formula	space group	case	method	remark	result	observed
3R-YCuO₂	-	Si_O, Si doping level: 6.25%	GW (G0W0 from r2SCAN)	-	calculated widest band gap in the vicinity of the Fermi level 1.039 eV; calculated electronic gap between occupied and empty levels 1.039 eV	undoped YCuO2 (phase not stated): optical gap = 3.5 eV
NaLi₂CrO₄ (sodium lithium chromium oxide)	I4̄2m, no. 121	-	HSE	doubtful	calculated widest band gap in the vicinity of the Fermi level 2.236 eV	-
SnGeS₃	P2₁/c, no. 14	Br_S (site 2 of 3), site fraction 1/24	HISS	-	calculated widest band gap in the vicinity of the Fermi level 1.340 eV; calculated electronic gap between occupied and empty levels 1.340 eV; total magnetization of the cell 1 μB; maximum site-projected spin moment 0.187 μB	undoped SnGeS3 (P21/c): band gap = 2.23 eV
PTO	P2₁/m, no. 11	neutral Vac_Pb, supercell size: 30 atoms	HSE	-	calculated widest band gap in the vicinity of the Fermi level 2.226 eV; calculated electronic gap between occupied and empty levels 2.226 eV	-
KTlSe₃ (potassium thallium selenide)	Cmc2₁, no. 36	Zn_Tl, site fraction 1/8	r²SCAN	-	calculated widest band gap in the vicinity of the Fermi level 0.257 eV; calculated electronic gap between occupied and empty levels 0.000 eV	-
Ba₂CuWO₆ (barium copper tungsten oxide)	I4/mmm, no. 139	neutral Vac_Ba, supercell size: 30 atoms	HSE	doubtful	calculated widest band gap in the vicinity of the Fermi level 1.068 eV	-
CaGe₂O₅	Pbam, no. 55	Si_Ge (5-fold site), site fraction 1/8	r2SCAN+rVV10	-	calculated widest band gap in the vicinity of the Fermi level 3.754 eV; calculated electronic gap between occupied and empty levels 3.754 eV	-
gallium nitride	-	vanadium atom occupying a Ga lattice site, site fraction 1/24	GGA-PBEsol	-	calculated widest band gap in the vicinity of the Fermi level 2.054 eV; calculated electronic gap between occupied and empty levels 0.000 eV	undoped GaN (wurtzite, P63mc): band gap = 3.4 eV (optical)
Ga2AlP2As	P3m1	S substituting for P (site 3 of 4), 1 in 12	GGA-PBEsol	doubtful	calculated widest band gap in the vicinity of the Fermi level 0.652 eV	-
zinc indium selenide	P4̄2m, no. 111	-	HSE	-	calculated widest band gap in the vicinity of the Fermi level 1.830 eV; calculated electronic gap between occupied and empty levels 1.830 eV	ZnIn2Se4 (defect chalcopyrite, I-4): band gap = 1.82 eV (photoelectric)
boron monoselenide	-	two-dimensional crystal	r²SCAN	-	calculated widest band gap in the vicinity of the Fermi level 3.239 eV; calculated electronic gap between occupied and empty levels 3.239 eV	-
indium germanate	Fd3̄m, no. 227	S_O (2-fold site), site fraction 1/28	optB88-vdW	-	calculated widest band gap in the vicinity of the Fermi level 0.746 eV; calculated electronic gap between occupied and empty levels 0.746 eV	undoped In2Ge2O7 (C2/m): band gap = 4.43 eV